DFT results

crystal; symmetry; lab value; theory; calculated band gap [eV]
kesterite Cu2ZnGeS4; #82; band gap = 2.11 eV (10 K, optical transmission); HSEsol; 2.0